Calculations on NiLaO3 [Imma] with r2SCAN yield an average volume per atom of 11 Å3/atom. In experiments on NiLaO3 (R-3c), the volume is 11.30 Å³/atom (diffraction). With r2SCAN, we obtain for InGdS2 [R-3m] an average volume per atom of 26 Å3/atom. Calculations on Ga3FeSc3Ge2 [P-62m] ((10-10) plane strained biaxially by +1%) with r2SCAN yield an average volume per atom of 17 Å3/atom. With r²SCAN+D3(BJ), we obtain for C38H22 [P2_1/c] (under 0.5 GPa) an average volume per atom of 10 Å3/atom. In experiments on C38H22 (P21/c) at ambient pressure, the volume is 10.64 Å³/atom (173 K, diffraction). With MACE-MPA-0 (machine-learned potential), we obtain for NbMo [Cmmm] an average volume per atom of 17 Å3/atom. Calculations on C7H4Cl2O [P2_1] (under 2 GPa) with rVV10 yield an average volume per atom of 11 Å3/atom. Experimentally, C7H4Cl2O (P21) at ambient pressure has a volume of 12.56 Å³/atom (120 K, diffraction). With PBEsol, we obtain for ordered Zr0.5Ti0.5PdSi [R3m] ((11-20) plane strained biaxially by +0.8%) an average volume per atom of 18 Å3/atom. With PBEsol, we obtain for AlCoNbLi [F-43m] (uniaxial [110] strain of -2.4%) an average volume per atom of 13 Å3/atom. Calculations on Al2Ir3Mn [P-3m1] (under 5 GPa) with r2SCAN yield an average volume per atom of 13 Å3/atom. With PBEsol, we obtain for BiGdLaO2 [P4/mmm] an average volume per atom of 22 Å3/atom. Calculations on Fe2Pd3Ni3 [Pm] (-1.5% biaxial strain in the (001) plane) with PET-OMat-S (machine-learned potential) yield an average volume per atom of 13 Å3/atom. With r²SCAN+SOC, we obtain for L10 RhV (uniaxial [100] strain of +2%) an average volume per atom of 14 Å3/atom. In the lab, unstrained RhV (P4/mmm) shows a volume of 13.58 Å³/atom (diffraction). With HSE06, we obtain for FeCaSrN2 [C2/m] (uniaxial [100] strain of -2.25%) an average volume per atom of 18 Å3/atom. With LAK, we obtain for WSrO4 [I4_1/amd] an average volume per atom of 17 Å3/atom. With r2SCAN, we obtain for MgCd2Hg2Te5 [C2/m] (at 8 GPa) an average volume per atom of 25 Å3/atom. Calculations on Ca4N2HBr [R-3m] with SevenNet-l3i5 (machine-learned potential) yield an average volume per atom of 19 Å3/atom.